Calculated properties

Hf2ZrNbO8 (Pmm2, no. 25), uniaxial strain ε = -1.2% along [001] by MACE-MPA-0 (machine-learned potential) => volume 11.2 Å³/atom
CsCl-type CsBr, under 2 GPa pressure by DFT-r2SCAN => volume 36.6 Å³/atom
TaAl (P-6m2, no. 187) by DFT-PBEsol => volume 16.9 Å³/atom
In3AlP4 (Cm, no. 8), uniaxial strain ε = -1.6% along [001] by DFT-r2SCAN => volume 24.1 Å³/atom
In2Cu (Fm-3m, no. 225) by PET-OMat-S (machine-learned potential) => volume 21.5 Å³/atom
Zr4In2BO (P-3m1) by PET-OMat-S (machine-learned potential) => volume 18.9 Å³/atom
PdAg2Cu3Sn2 (Pm, no. 6) by DFT-PBE => volume 16.6 Å³/atom
MgZnO2 (C2/m, no. 12), uniaxial strain ε = -1% along [001] by rigid-ion Morse (force field) => volume 9.2 Å³/atom
Mg3BiPAs2 (P-6m2, no. 187) by PET-MAD-S 1.6 (machine-learned potential) => volume 29.5 Å³/atom
TiTaGe4 (F222, no. 22), +0.5% (100) biaxial strain by DFT-PBE => volume 16.4 Å³/atom
BiSbS3 (R3m, no. 160), under 8 GPa pressure by DFT (LDA) => volume 20.0 Å³/atom
Mg2HgIn2Ga (Pm) by MACE-MPA-0 (machine-learned potential) => volume 23.0 Å³/atom
CdSnO2 (P21/m), at 8 GPa by DFT-r2SCAN => volume 15.4 Å³/atom
Si (I4/mmm), started as Immm by DFT-PBE => volume 14.6 Å³/atom; vs experiment: Si (Fd-3m): volume = 20.02 Å³/atom (diffraction)
BeHg3Zn2Te6 (Cm, no. 8) by PET-MAD-S 1.6+D3(BJ) (machine-learned potential) => volume 30.3 Å³/atom
Sn3SiGe4 (Amm2, no. 38), uniaxial strain ε = -0.8% along [001] by GFN1-xTB (tight binding) => volume 25.9 Å³/atom
InGaCuO4 (R3m, no. 160), uniaxial strain ε = -2% along [0001] by SevenNet-l3i5 (machine-learned potential) => volume 11.9 Å³/atom
Ga2NP (P-6m2) by rVV10 => volume 18.9 Å³/atom
Nb2RuFe (P4/mmm, no. 123) by DFT-PBEsol => volume 14.8 Å³/atom
CuAu-type InGaAs2 by DFT-r2SCAN => volume 25.5 Å³/atom
LiMnVF6 (P42nm, no. 102), -2.25% (110) biaxial strain by DFT-PBEsol => volume 11.1 Å³/atom; vs experiment: unstrained LiMnVF6 (P42nm): volume = 11.72 Å³/atom (293 K, diffraction)
TaGeSi (I4mm, no. 107), uniaxial strain ε = +1% along [110] by DFT-PBEsol => volume 15.2 Å³/atom
C40 NbSi2 (P6422, no. 181), -1.2% (0001) biaxial strain by DFT-r2SCAN => volume 14.2 Å³/atom; vs experiment: unstrained NbSi2 (P6222): volume = 14.60 Å³/atom (diffraction)
AuF (I4/mmm, no. 139) by r²SCAN+D3(BJ) => volume 15.5 Å³/atom